{"formula": "infinite-layer SrCuO2", "sg": "P4/mmm", "case": "+1.6% biaxial strain in the (001) plane", "experimental value": "unstrained SrCuO2 (Cmcm): highest zone-centre phonon 580 cm⁻¹ (single crystal, polarized far-infrared reflectivity fit)", "xc": "HSE06 hybrid DFT", "remark": "without LO-TO splitting", "highest Γ-point phonon frequency [cm⁻¹]": 455}
{"formula": "SnMoS4", "sg": "Cm", "xc": "r2SCAN+rVV10", "remark": "without LO-TO splitting", "highest Γ-point phonon frequency [cm⁻¹]": 385}
{"formula": "AsF3", "sg": "Pna21", "case": "at 4.5 GPa", "xc": "r2SCAN+D3(BJ)", "remark": "without LO-TO splitting", "highest Γ-point phonon frequency [cm⁻¹]": 707}
{"formula": "Pt5Se6Te4", "sg": "P3m1", "xc": "rVV10", "remark": "without LO-TO splitting", "highest Γ-point phonon frequency [cm⁻¹]": 189}
{"formula": "Cr2Ir", "sg": "Cmcm", "case": "+2.25% shear strain between [100] and [010]", "xc": "DFT (PBEsol)", "remark": "without LO-TO splitting", "highest Γ-point phonon frequency [cm⁻¹]": 277}
{"formula": "MgGa2Se3Te", "sg": "P1", "case": "+1.5% uniaxial strain along [010], other dimensions held", "xc": "r2SCAN meta-GGA", "remark": "without LO-TO splitting", "highest Γ-point phonon frequency [cm⁻¹]": 271}
{"formula": "LaAuOSe", "sg": "P4/nmm", "xc": "SevenNet-l3i5 (machine-learned potential)", "remark": "without LO-TO splitting", "highest Γ-point phonon frequency [cm⁻¹]": 402}
{"formula": "PbLaS2F", "sg": "P4/nmm", "xc": "DFT (PBEsol)", "remark": "without LO-TO splitting", "highest Γ-point phonon frequency [cm⁻¹]": 340}
{"formula": "Y2Co2RhSn", "sg": "C2/m", "xc": "DFT (PBEsol)", "remark": "without LO-TO splitting", "highest Γ-point phonon frequency [cm⁻¹]": 296}
{"formula": "Fe2GaV", "sg": "Fm-3m", "case": "-2.25% biaxial strain in the (001) plane", "xc": "DFT (PBEsol)", "remark": "without LO-TO splitting", "highest Γ-point phonon frequency [cm⁻¹]": 327}
{"formula": "Pd2B", "sg": "Pnnm", "case": "-1.2% biaxial strain in the (100) plane", "xc": "r2SCAN meta-GGA", "remark": "without LO-TO splitting", "highest Γ-point phonon frequency [cm⁻¹]": 580}
{"formula": "NbVFe", "sg": "Imma", "case": "-1.2% biaxial strain in the (010) plane", "xc": "r2SCAN meta-GGA", "remark": "without LO-TO splitting", "highest Γ-point phonon frequency [cm⁻¹]": 399}
{"formula": "Te4Sb3AsCl4", "sg": "Cm", "case": "-3% biaxial strain in the (001) plane", "xc": "rVV10", "remark": "without LO-TO splitting", "highest Γ-point phonon frequency [cm⁻¹]": 202}
{"formula": "B5PAs2Sb2", "sg": "Imm2", "xc": "HSE12s", "remark": "without LO-TO splitting", "highest Γ-point phonon frequency [cm⁻¹]": 743}
{"formula": "iron tetranitride (FeN4)", "sg": "P-1", "xc": "PET-OMat-S (machine-learned potential)", "remark": "without LO-TO splitting", "highest Γ-point phonon frequency [cm⁻¹]": 1114}
{"formula": "WGe5C6", "sg": "C222", "xc": "GFN1-xTB (tight binding)", "remark": "without LO-TO splitting", "highest Γ-point phonon frequency [cm⁻¹]": 689}
{"formula": "VCr2", "sg": "C2/m", "xc": "r2SCAN meta-GGA", "remark": "without LO-TO splitting", "highest Γ-point phonon frequency [cm⁻¹]": 340}
{"formula": "BaSrMgAs2", "sg": "Cmc2_1", "xc": "r2SCAN+D3(BJ)-ATM", "remark": "without LO-TO splitting", "highest Γ-point phonon frequency [cm⁻¹]": 274}
{"formula": "Ge3Si6C", "sg": "Cm", "case": "+1.5% uniaxial strain along [001]", "xc": "r2SCAN meta-GGA", "remark": "without LO-TO splitting", "highest Γ-point phonon frequency [cm⁻¹]": 622}
{"formula": "Hg2Cd4SeTe5", "sg": "P3m1", "xc": "r2SCAN meta-GGA", "remark": "without LO-TO splitting", "highest Γ-point phonon frequency [cm⁻¹]": 165}
{"formula": "NiIr3", "sg": "Pm-3m", "xc": "DFT-LDA", "remark": "without LO-TO splitting", "highest Γ-point phonon frequency [cm⁻¹]": 210}
{"formula": "In2Al3P2Sb3", "sg": "R3m", "case": "at 0.5 GPa", "xc": "DFT (PBEsol)", "remark": "without LO-TO splitting", "highest Γ-point phonon frequency [cm⁻¹]": 427}
{"formula": "Ba2YZrO6", "sg": "C2/m", "case": "+2.4% biaxial strain in the (001) plane", "xc": "r2SCAN meta-GGA", "remark": "without LO-TO splitting", "highest Γ-point phonon frequency [cm⁻¹]": 705}
{"formula": "Pd2Cu2Sn", "sg": "I4mm", "case": "on the lattice of Au2Cu2Sn", "xc": "r2SCAN meta-GGA", "remark": "without LO-TO splitting", "highest Γ-point phonon frequency [cm⁻¹]": 155}